Computed values

In the lab, PbSnO3 (Fd-3m) shows a band gap of 2.8 eV (powder, UV-vis diffuse reflectance). Within DFT-HSE06, lead metastannate (PbSnO3) (C2/m) is found to have a computed lowest direct bandgap of 3.194 eV and a median optical transition energy of 7.565 eV.
The (010) surface of Sr6SeTe5 (C2/m) (6.9 Å film) was studied in HSE12s, where its computed lowest direct bandgap equals 1.665 eV.
The (010) surface of Cu2CdIn2Se5 (Cm) (6.2 Å film) was studied in HSE12, where its computed lowest direct bandgap equals 0.653 eV.
The (010) surface of IrSiTe (P21/c) (9.4 Å film) was studied in DFT-PBEsol (remark: doubtful: the gap is so narrow that the bands may be crossed or inverted), where its computed lowest direct bandgap equals 0.170 eV.
Within DFT-PBEsol, Ge5Si(001) surface (C2/m) (hydrogen-terminated film, 10.2 Å thick) is found to have a computed lowest direct bandgap of 1.330 eV.
Measurements on Sb2SeTe2 (alloy, R-3m) find a band gap of 0.42 eV (98 K, FTIR). Within MGGAC, Sb2SeTe2 (P-1) is found to have a computed lowest direct bandgap of 0.620 eV.
Au2BaGeTe4 (I222) was studied in DFT-HSE06, where its computed lowest direct bandgap equals 0.588 eV.
Within mTASK, SnPo(110) surface (F-43m) (5.1 Å thick film) is found to have a computed lowest direct bandgap of 1.611 eV.
Within LAK, Pb3S2Te(010) surface (C2/c) (13.0 Å thick film) is found to have a computed lowest direct bandgap of 1.336 eV.
A nanosheet of CdCa2I6 (P-31m) (4L) was studied in TASK (remark: doubtful: the result may owe much to the strain of another method's geometry), where its computed lowest direct bandgap equals 3.942 eV.
CdYCsBr6 (P312) was studied in DFT-HSE06, where its computed lowest direct bandgap equals 4.559 eV.
Within DFT-r2SCAN, TiZrAs2Te2(100) surface (Imm2) (3.6 Å thick film) is found to have a computed lowest direct bandgap of 0.172 eV.
HfCu2Se3(110) surface (C2/m) (3.7 Å thick film) was studied in DFT-HSE06, where its computed lowest direct bandgap equals 2.140 eV.
A (11-20)-oriented surface of potassium iododichloride (KICl2) (P6_3/mmc) (12.5 Å thick film) was studied in DFT-HSE06, where its computed lowest direct bandgap equals 3.247 eV.
The (110) surface of BeHgS2 (I-42d) (5.8 Å film) was studied in DFT-PBEsol, where its computed lowest direct bandgap equals 2.263 eV.
Within DFT-HSE06, BaMgAsF (P4/nmm) is found to have a computed lowest direct bandgap of 2.195 eV.
Within DFT-HSE06, wolframite-type gallium orthotantalate(001) surface (7.4 Å thick film) is found to have a computed lowest direct bandgap of 4.651 eV.
AgYSrSSe2 (Cmcm) was studied in HSE03, where its computed lowest direct bandgap equals 2.475 eV.
Zn2CdSe2Te(11-20) surface (P3m1) (6.3 Å thick film) was studied in DFT-HSE06, where its computed lowest direct bandgap equals 2.563 eV.
Within DFT-HSE06, Zn4BeS3Te2(11-20) surface (R3m) (7.9 Å thick film) is found to have a computed lowest direct bandgap of 2.825 eV.
Within DFT-HSE06, CsGeTaS5 (P-1) is found to have a computed lowest direct bandgap of 1.868 eV.
Within DFT-r2SCAN, the (010) surface of BeHg4Te5 (Cm) (8.9 Å film) is found to have a computed lowest direct bandgap of 1.144 eV.
Ti2TeSe6 (C2/m) was studied in rVV10 (remark: doubtful: the gap is so narrow that the bands may be crossed or inverted), where its computed lowest direct bandgap equals 0.218 eV.
TiLi2N2(11-20) surface (P-3m1) (4.6 Å thick film) was studied in DFT-HSE06, where its computed lowest direct bandgap equals 2.056 eV.
HgCd2S2Se(100) surface (Cmc2_1) (12.6 Å thick film) was studied in vdW-DF3-opt2, where its computed lowest direct bandgap equals 0.932 eV.
Within HISS, a sheet of In3GaSe3S (Pmc21) (1 layer) is found to have a computed lowest direct bandgap of 2.860 eV.
In2Cs2As2O(010) surface (C2/m) (8.7 Å thick film) was studied in HSEsol, where its computed lowest direct bandgap equals 1.495 eV.
Within DFT-PBEsol, ordered Ge0.25Si0.75(001) surface (Pmmn) (hydrogen-terminated film, 5.5 Å thick) is found to have a computed lowest direct bandgap of 1.926 eV.
Within DFT-HSE06, ordered PbSe0.6Te0.4 (Immm) is found to have a computed lowest direct bandgap of 0.793 eV.
Sn2BaCs2S4(010) surface (C2/m) (6.2 Å thick film) was studied in HISS, where its computed lowest direct bandgap equals 2.621 eV.
Within mBEEF, GaIn2AsSb2(100) surface (I-4m2) (6.6 Å thick film) is found to have a computed lowest direct bandgap of 0.599 eV.
Within HISS+SOC, GaBaLiP2(001) surface (C2/m) (8.3 Å thick film) is found to have a computed lowest direct bandgap of 1.712 eV.